Computed values

compound & space group & case & method & result & expt. \\
\hline
SnMo$_6$Se$_8$ Chevrel phase & - & - & r²SCAN+rVV10 & E$_f$ -0.6 eV per atom & - \\
Ca in a 10 nm thick Ga$_{20}$In$_{16}$N$_{36}$ layer & - & - & VASP (PBE+U) & energy level above the valence-band maximum (VBM) 0.4694 eV; log10 of the Shockley–Read–Hall lifetime -4.09 s; internal quantum efficiency at 1000 A/cm² 47.1 % & - \\
MgMnAu$_5$Zn$_3$ & R3m & - & r²SCAN & E$_f$ -0.3 eV per atom & - \\
AcRhSb & Pnma & - & r²SCAN & E$_f$ -1.0 eV per atom & - \\
BP, doped with 10^17.9 cm⁻³ Ge, grown at 700 °C with anion share 0.9 & - & - & VASP (PBEsol) & log₁₀ of the hole density in cm⁻³ 17.28; log₁₀(solubility/cm⁻³) 13.49; supersaturation of the dopant 0.858 eV & - \\
Hg$_3$Te$_2$Cl$_2$ & I2$_1$3 & - & r²SCAN & density 7.28 g cm⁻³; formation energy with respect to competing phases -47 meV/atom; cohesive energy E$_c$ 1.75 eV per atom & density = 7.12 g/cm³ (powder) \\
Cs$_3$TaSe$_4$ & Pnma & arsenic-for-selenium substitution & r²SCAN+rVV10, against HSE06's band edges & E$_C$ − E$_D$ 2.78 eV; acceptor CTL w.r.t. VBM 1.51 eV; ionisation energy of the defect's deepest level with respect to the closer band edge 1.51 eV & - \\
Ta$_2$CAs & P6$_3$/mmc & - & r²SCAN & density 13.12 g cm⁻³; formation energy with respect to competing phases -1 meV/atom; cohesive energy E$_c$ 7.27 eV per atom; N(E$_F$) 0.29 per eV per atom & - \\
CaCrO$_4$ & I4$_1$/amd & - & HSE06 & calculated VBM–CBM gap 3.7 eV & - \\
CrB-type ZrAl & Cmcm & - & r²SCAN & volume 20 Å3/atom & - \\
triclinic Cl$_{7}$Hg$_{2}$Pt & No. 2 & - & r²SCAN+rVV10 & volume 25 Å3/atom & - \\
InAs grown at 750 °C with anion share 0.7, incorporating 47% GaAs and 10^18.55 beryllium atoms per cm³ & - & - & HSE (33% exact exchange) with PBEsol spin-orbit shift & E$_A$ − E$_V$ 0.0178 eV & - \\
HgSnF6 & R-3 & - & r²SCAN+rVV10 & E$_f$ -2.3 eV per atom & - \\
Al$_{45}$Ga$_3$N$_{48}$:Se & - & - & VASP (PBEsol, Makov-Payne) & depth of the transition level between the +1 and −1 charge states -0.228 eV; optical ionization energy 0.454 eV & - \\
Li$_2$PdCl$_6$ & Pnnm & - & HSE06+D3 & magnetic moment 0.0 μB/atom & - \\
SrLu$_2$O$_4$ & Pnma & - & HSE06 & calculated minimum direct band gap 5.29 eV & - \\
Al(OH)2Cl·2H2O & C2/c & - & r²SCAN+rVV10 & magnetic moment 0.0 μB/atom & - \\
InAs grown at 500 °C with anion share 0.65, incorporating 47% GaAs and 10^17.3 beryllium atoms per cm³ & - & - & our DFT code (r²SCAN) & log₁₀ of the hole density in cm⁻³ 17.27; E$_A$ − E$_V$ 0.0173 eV; supersaturation of the dopant -0.546 eV & - \\
SiC: 4H-SiC with 2 N and 1 Si added, structure 9731df & - & - & r²SCAN & total energy change from the initial state -1.99 eV & - \\
Sc2Ni2PbBi & P-4m2 & - & r²SCAN & calculated VBM–CBM gap 0.0 eV & - \\
RhOF & Pna21 & - & r²SCAN & magnetic moment 0.0 μB/atom & - \\
mixed HSi–SiCl dimer structure (ε = +1%) & - & - & VASP (PBE, half hole) & Si 2p chemical shift for the left atom 0.16 eV & - \\
ThCoP & Pnma & - & r²SCAN & density 9.79 g cm⁻³; formation energy with respect to competing phases 210 meV/atom; cohesive energy E$_c$ 5.64 eV per atom; N(E$_F$) 0.54 per eV per atom & - \\
cuprostibite (Cu$_2$Sb) & - & - & LDA & calculated VBM–CBM gap 0.0 eV & band gap = 0 eV (a metal, no gap) \\
KZr$_2$TeS$_3$(001) surface & I4/mmm & - & r²SCAN+rVV10 & work function Φ 4.8 eV & - \\
Mg$_3$NF$_3$ & Pm-3m & - & r²SCAN & E$_f$ -2.8 eV per atom & - \\
Pt3Sn/Pt(111) at −1% strain, 150 °C & - & - & VASP (RPBE) & minimum exchange energy with the second layer 0.35 eV; T$_{desorption}$ 343 K; Θ_CO 0.25 ML & - \\
TmPaO4 & P4/mmm & - & r²SCAN & E$_f$ -4.1 eV per atom & - \\
YCdF5 & C2/c & - & r²SCAN & magnetic moment 0.0 μB/atom & - \\
Ca$_3$CdS$_4$ & Pm-3m & - & r²SCAN+rVV10 & calculated VBM–CBM gap 0.8 eV & - \\
PbYCuS$_3$ & Pnma & - & r²SCAN+rVV10 & conduction-band density of states effective mass 3.89 m₀; effective electron mass m$_n$* in the direction of lowest mass 0.50 m₀; effective electron mass m$_n$* in the direction of largest mass 3.46 m₀; interband spacing to the next-higher band at the electron band edge 0.35 eV; hole DOS mass 2.09 m₀; smallest principal effective mass of holes 1.41 m₀ & - \\
BaScF$_5$ & C2/c & - & r²SCAN & magnetic moment 0.0 μB/atom & - \\